DFT results

Calculations on rubidium germanium bromide (RbGeBr3) [Pm-3m] (using the RbSnBr3 cell parameters) with DFT (LDA) yield a polycrystalline Poisson's ratio ν (Hill average) of 0.200, a polycrystalline longitudinal sound velocity of 2.626 km s⁻¹, a polycrystalline shear wave velocity of 1.608 km s⁻¹ and a θD^el of 158.5 K.

Calculations on VFeSb [F-43m] (using the NbFeSb cell parameters) with PBE+U (remark: doubtful) yield a polycrystalline Poisson's ratio ν (Hill average) of 0.336, a polycrystalline longitudinal sound velocity of 4.859 km s⁻¹, a polycrystalline shear wave velocity of 2.416 km s⁻¹ and a θD^el of 311.3 K.

As measured, C (Fd-3m) has a Poisson's ratio of 0.07 (diamond, 298 K), a Knoop hardness of 96 GPa (diamond, single crystal, maximum over indenter orientations and crystal faces), a longitudinal speed of sound of 18350 m/s (diamond, 293 K), a transverse speed of sound of 12.8 km/s (diamond) and a Debye temperature of 1860 K (diamond, approximate value). With DFT (LDA), we obtain for diamond (carbon) a polycrystalline Poisson's ratio ν (Hill average) of 0.074, an empirical Vickers hardness estimate of 83.15 GPa, a polycrystalline longitudinal sound velocity of 18.20 km s⁻¹, a polycrystalline shear wave velocity of 12.34 km s⁻¹ and a θD^el of 2268 K.

In experiments on MgO (Fm-3m), the Poisson's ratio is 0.18 (298 K), the longitudinal speed of sound is 9.696 km/s (rock salt, 293 K, Hill average of single-crystal constants, resonance), the transverse speed of sound is 5.964 km/s (periclase, polycrystal, 307.6 K) and the Debye temperature is 946 K (periclase, single crystal). With DFT (r2SCAN), we obtain for rocksalt magnesia a polycrystalline Poisson's ratio ν (Hill average) of 0.182, a polycrystalline longitudinal sound velocity of 9.900 km s⁻¹, a polycrystalline shear wave velocity of 6.175 km s⁻¹ and a θD^el of 965.8 K.

In experiments on AlCo (Pm-3m), the Debye temperature is 630 K (calorimetric, adiabatic low-temperature calorimetry). Calculations on B2 AlCo [Pm-3m] with DFT (r2SCAN) yield a polycrystalline Poisson's ratio ν (Hill average) of 0.225, a polycrystalline longitudinal sound velocity of 7.719 km s⁻¹, a polycrystalline shear wave velocity of 4.596 km s⁻¹ and a θD^el of 676.5 K.

As measured, HfC (Fm-3m) has a Poisson's ratio of 0.166 (polycrystal, 95% dense, 298 K) and a Debye temperature of 461 K (NaCl type, 298 K, diffraction, X-ray Debye-Waller factors). Calculations on rocksalt hafnium monocarbide [Fm-3m] with DFT (r2SCAN) yield a polycrystalline Poisson's ratio ν (Hill average) of 0.188, a polycrystalline longitudinal sound velocity of 6.395 km s⁻¹, a polycrystalline shear wave velocity of 3.965 km s⁻¹ and a θD^el of 560.1 K.

Measurements on GaSb (F-43m) find a Poisson's ratio of 0.31 (zincblende), a microindentation hardness of 469 kgf/mm² (zinc blende, 20 g load, PMT-3 microhardness tester), a longitudinal speed of sound of 4.3 km/s, a transverse speed of sound of 2.52 km/s and a Debye temperature of 266 K (zincblende, 300 K). Calculations on zincblende gallium antimonide [F-43m] with LAK yield a polycrystalline Poisson's ratio ν (Hill average) of 0.211, an empirical Vickers hardness estimate of 5.754 GPa, a polycrystalline longitudinal sound velocity of 4.474 km s⁻¹, a polycrystalline shear wave velocity of 2.709 km s⁻¹ and a θD^el of 284.9 K.

Calculations on cubic perovskite GeTiO3 with DFT-PBE yield a polycrystalline Poisson's ratio ν (Hill average) of 0.301, a polycrystalline longitudinal sound velocity of 7.795 km s⁻¹, a polycrystalline shear wave velocity of 4.161 km s⁻¹ and a θD^el of 609.5 K.

With DFT-PBEsol, we obtain for SnSiO4 [F-43m] a polycrystalline Poisson's ratio ν (Hill average) of 0.403, a polycrystalline longitudinal sound velocity of 7.323 km s⁻¹, a polycrystalline shear wave velocity of 2.952 km s⁻¹ and a θD^el of 353.0 K.

When Mg2Si (Fm-3m) is measured, the Poisson's ratio is 0.18 and the Debye temperature is 398 K. Calculations on β-magnesium silicide with DFT-PBE yield a polycrystalline Poisson's ratio ν (Hill average) of 0.168, a polycrystalline longitudinal sound velocity of 7.692 km s⁻¹, a polycrystalline shear wave velocity of 4.861 km s⁻¹ and a θD^el of 573.1 K.

When CdTe (F-43m) is measured, the Poisson's ratio is 0.4, the longitudinal speed of sound is 3.08 km/s, the transverse speed of sound is 1.7 km/s (zincblende, 300 K) and the Debye temperature is 160 K (cubic). Calculations on zincblende cadmium telluride with DFT (LDA) yield a polycrystalline Poisson's ratio ν (Hill average) of 0.382, a polycrystalline longitudinal sound velocity of 3.374 km s⁻¹, a polycrystalline shear wave velocity of 1.472 km s⁻¹ and a θD^el of 154.9 K.

In experiments on SrO (Fm-3m), the Poisson's ratio is 0.235 (isotropic average of measured elastic constants), the longitudinal speed of sound is 5.817 km/s (rock salt, single crystal, 298 K, Hill average from single-crystal constants, ultrasonic pulse), the transverse speed of sound is 3.43 km/s (rock salt, polycrystal) and the Debye temperature is 446 K (rock salt, calorimetric, from very high temperature heat capacity). Calculations on NaCl-type strontia with DFT-PBEsol yield a polycrystalline Poisson's ratio ν (Hill average) of 0.238, a polycrystalline longitudinal sound velocity of 5.834 km s⁻¹, a polycrystalline shear wave velocity of 3.420 km s⁻¹ and a θD^el of 439.7 K.